Calculated properties

CoPtCu2 in I-4m2, (100) surface, 5.5 Å film; LDA; computed energy band gap 0.00 eV
Ge3Si2C in P3m1, (11-20)-oriented surface, 7.4-Å-thick slab; GGA-PBEsol; computed energy band gap 0.00 eV
Hf3S2Se2Te2 in C2, free-standing 2D crystal, 1L; HSE06+D3; computed energy band gap 1.03 eV
Ga4PdSc5 in P4/mmm, (110)-oriented surface, 9.4-Å-thick slab; r2SCAN+SOC; computed energy band gap 0.00 eV
Ta11W in Cmmm, (010) surface, 6.9 Å film; HSE; computed energy band gap 0.00 eV
NiPt3W in C2/c, (110)-oriented surface, 8.4-Å-thick slab; GGA-PBEsol; computed energy band gap 0.00 eV
scheelite-type RbO4I, (001)-oriented surface, 12.9-Å-thick slab; HSE (remark: doubtful: two programs disagree under PBEsol); computed energy band gap 4.79 eV
Nb4BSi in P4/mcc, (101)-oriented surface, 7.6-Å-thick slab; HSE; computed energy band gap 0.00 eV
Ti4Sc4SiGe3 in I4mm; GGA-PBEsol; computed energy band gap 0.00 eV
Ba3Ge4 in Immm, (010) surface, 10.0 Å film; HSE; computed energy band gap 0.00 eV
CuScBaTe3 in Cmcm; B3PW91; computed energy band gap 1.29 eV
BaTe in Pm-3m; HSE; computed energy band gap 1.48 eV
hexagonal lanthanum(III) bromide; sX-LDA; computed energy band gap 4.28 eV [experiment: band gap = 5.3 eV]
NbZr4N4 in I4/m, (100)-oriented surface, 10.6-Å-thick slab; HSEsol; computed energy band gap 0.00 eV
TlFe2S2 in I4/mmm, (100)-oriented surface, 7.3-Å-thick slab; LDA; computed energy band gap 0.00 eV
MgCa2Te3 in Immm; TASK; computed energy band gap 2.92 eV
CoVGe in Pnma; HSE; computed energy band gap 0.00 eV
Sc2Se3 in P21/m; HISS; computed energy band gap 2.25 eV [experiment: Sc2Se3 (Fddd): band gap = 2.13 eV]
ordered SnS0.5Se1.5 in R-3m, free-standing 2D crystal, 1L; r2SCAN+D3(BJ); computed energy band gap 1.11 eV
HfS2 in C2/m; AK13; computed energy band gap 1.86 eV [experiment: HfS2 (P-3m1): band gap = 1.9 eV]
Si3CSn2 in Cm, (010)-oriented surface, 7.7-Å-thick slab; MS1; computed energy band gap 0.00 eV
CdMgSSe in P3m1, (11-20)-oriented surface, 4.2-Å-thick slab; LDA; computed energy band gap 2.73 eV
Y4Rh2Au in R-3m, (10-11) surface, 4.1 Å film; optB88-vdW; computed energy band gap 0.00 eV
Sr2CuP2O8 in C2/m, (001) surface, 6.3 Å film; PBEsol+SOC (remark: not the ground state); computed energy band gap 0.47 eV
Ni2Pt5Co2Fe in P4/mmm, (110)-oriented surface, 3.8-Å-thick slab; HSE; computed energy band gap 0.00 eV
Nb2Co3Ag in Ama2, (010) surface, 12.4 Å film; HSE; computed energy band gap 0.00 eV
Ni2YbGe2 in I4/mmm, (100)-oriented surface, 6.0-Å-thick slab; HSE; computed energy band gap 0.00 eV [experiment: bulk Ni2YbGe2 (I4/mmm): band gap = 0 eV (a metal, no gap)]
Ra2SrPo3 in P-3m1, (10-10) surface, 13.1 Å film; TM (remark: doubtful: the cell's symmetry or starting geometry may have kept it from a lower structure); computed energy band gap 0.62 eV
Hf6AgSb2 in P-62m, (10-10) surface, 6.7 Å film; HSE12s; computed energy band gap 0.00 eV
Pb4MgS2Se3 in R3m, (11-20)-oriented surface, 6.2-Å-thick slab; HISS+SOC (remark: doubtful: the cells may differ in a second way, such as a distortion that only some of them made, so their differences needn't come from the stated change); computed energy band gap 0.96 eV
Al2Zn4Ca in I4/mmm; r²SCAN; computed energy band gap 0.00 eV
CuMoTi2 in Fm-3m, (110)-oriented surface, 8.7-Å-thick slab; HSEsol; computed energy band gap 0.00 eV